| formula | space group | case | method | remark | result | experimental value |
|---|---|---|---|---|---|---|
| tetragonal AuMnSb | I-4m2 | - | DFT (PBEsol) | - | formation energy 0.2 eV per atom | - |
| MnP-type FeP | Pnma | +3% (010) biaxial strain | r2SCAN meta-GGA | - | magnetic moment 0.0 μB per atom | - |
| γ-Li3AsO4 | Pnma | -0.75% (001) biaxial strain | SevenNet-0+D3(BJ) (machine-learned potential) | - | volume 11 Å³ per atom | - |
| InCrO3 | R3c | +2% biaxial strain in the (10-10) plane | r2SCAN+rVV10 | - | largest spin moment on one atom 2.900 μB | InCrO3 (Pnma): ordered moment = 2.5 μB (for Cr, at 1.5 K, by neutron diffraction, on a polycrystal) |
| monoclinic Sc2InGa3N6 | Cm | - | MACE-MPA-0 (machine-learned potential) | - | volume 12 Å³ per atom | - |
| PtCrO2 | C2/m | +2.4% uniaxial strain along [001] | DFT (PBEsol) | - | lattice constant a 4.805 Å; lattice constant b 2.885 Å; lattice constant c 6.454 Å; density 10.73 g/cm³; mean distance to the nearest neighbour 1.977 Å; shortest distance from Pt to its first shell of neighbours 2.029 Å | - |
| WMo3S3Se5 | P3m1 | +1.6% biaxial strain in the (0001) plane | PBE+D3(BJ) | - | lattice constant a 3.280 Å; lattice constant c 24.87 Å; density 6.899 g/cm³; mean distance to the nearest neighbour 2.478 Å; shortest distance from S to its first shell of neighbours 2.421 Å; longest distance from S to its first shell of neighbours 2.427 Å | - |
| Hf3ZrTiN5 | Imm2 | +0.75% biaxial strain in the (001) plane | r2SCAN meta-GGA | - | density of states within about 0.2 eV of the Fermi level 0.330 states/eV per atom; energy relative to the unstrained cell 2.067 meV/atom; mean in-plane stress, positive in tension 4.024 GPa | - |
| orthorhombic TaWMo2Se8 | Pmm2 | strained +1.12% in shear between [100] and [001] | GFN1-xTB (tight binding) | - | computed band gap 0.0 eV | - |
| MoSeTe | - | sheet | PET-OMat-S (machine-learned potential) | - | formation energy -0.4 eV per atom | - |
| tetragonal NbP | I41md | +1.5% (001) biaxial strain | PET-OMat-S (machine-learned potential) | - | lowest optical phonon at the zone centre (negative if imaginary) 175.2 cm⁻¹ | - |
| trigonal Al2NP | P3m1 | +1% (0001) biaxial strain | SevenNet-l3i5 (machine-learned potential) | without LO-TO splitting | highest zone-center phonon 619 cm⁻¹ | - |
| beta-GaS | P63/mmc | -1.5% (0001) biaxial strain | GW (G₀W₀@PBE) | - | computed smallest direct gap 3.159 eV | unstrained GaS (P63/mmc): smallest direct gap = 3.05 eV |
| orthorhombic Sn | Cmmm | - | DFT (PBEsol) | - | density 7.070 g/cm³; mean distance to the nearest neighbour 3.018 Å; lattice constant a 4.158 Å; lattice constant b 4.445 Å; lattice constant c 3.018 Å; mean distance from the Sn site to its 6 nearest neighbours 3.035 Å | Sn (white tin (tetragonal), I41/amd): density = 7.31 g/cm³ |
| rhombohedral Li2SbVO6 | R-3 | - | vdW-DF-C09 | - | bulk modulus 154 GPa | - |
| rhombohedral C | R-3m | +2% (0001) biaxial strain | GFN1-xTB (tight binding) | without LO-TO splitting | highest zone-center phonon 1381 cm⁻¹ | unstrained C (diamond, Fd-3m): highest zone-centre phonon = 1332 cm⁻¹ (single crystal, T2g, Raman) |
| tetragonal PtPdNi2 | I4/mmm | fixed CoPdNi2 cell | WC | - | density of states within about 0.2 eV of the Fermi level 1.441 states/eV per atom; mean Fermi velocity 2.850 10⁵ m/s; spin polarisation near the Fermi level -55.56 %; largest spin moment on one atom 0.706 μB | - |
| trigonal MgCdZn2O4 | P3m1 | ordering with P3m1 symmetry, 30% of pairs unlike | TPSS | doubtful: it includes the strain energy of another functional's geometry | energy relative to the P3m1 order with 40% unlike pairs 1.531 meV/atom | - |
| WSe2 | - | freestanding sheet | HSEsol | - | computed band gap 2.0 eV | - |
| trigonal ZrTi2N3 | P-3m1 | at 2.5 gigapascals | DFT (PBEsol) | - | lowest optical phonon at the zone centre (negative if imaginary) 174.9 cm⁻¹ | - |
| trigonal Ba4SrCr5O14 | P-3m1 | - | PBE+U | - | lattice constant a 5.798 Å; lattice constant c 12.01 Å | - |
| monoclinic Hf4S5Te3 | Pm | uniaxially strained by +3% along [010] | rev-vdW-DF2 | - | density of states within about 0.4 eV of the Fermi level 0.109 states/eV per atom | - |
| hexagonal TiB2 | - | - | r2SCAN meta-GGA | - | volume 9 Å³ per atom | volume = 8.59 Å³/atom (diffraction) |
| TlGaTe2 | - | freestanding sheet | PBE+SOC | doubtful | electron affinity 4.2 eV | - |
| tetragonal KLaCr2O6 | P4/mmm | - | DFT-LDA | - | density of states within about 0.2 eV of the Fermi level 0.512 states/eV per atom; spin polarisation near the Fermi level 99.43 %; largest spin moment on one atom 2.017 μB | - |
| orthorhombic SnSi3 | Fmm2 | - | PET-MAD-S 1.6 (machine-learned potential) | - | volume 25 Å³ per atom | - |
| rhombohedral BiFeO3 | R3c | - | DFT (PBEsol) | - | computed smallest direct gap 0.860 eV | - |
| vacancy-ordered double perovskite Cs2WCl6 | Fm-3m | - | revPBE | - | volume 38 Å³ per atom | volume = 29.87 Å³/atom (293 K, diffraction) |
| Ga2S2Se | P-3m1 | - | r2SCAN+D3(BJ)-ATM | - | volume 23 Å³ per atom | - |
| Cs4HFCl2 | Cmmm | - | DFT (PBE) | doubtful | hole mass (harmonic mean over directions) 8.061 m_e | - |
| Mo2Ir | Fm-3m | - | DFT-LDA | - | volume 17 Å³ per atom | - |
| tetragonal ScTiN2 | P4/mmm | - | DFT (PBEsol) | doubtful: it includes the strain energy of another functional's geometry | formation energy -2.1 eV per atom | - |